First-principles data

| Crystal | Space group | Method | Volume [Å³/atom] | lab value |
|---|---|---|---|---|
| NiS<sub>2</sub> | P2<sub>1</sub>/c | r2SCAN+rVV10 | 16.5 | NiS2 (Pa-3): volume 15.24 Å³/atom (135 K, diffraction) |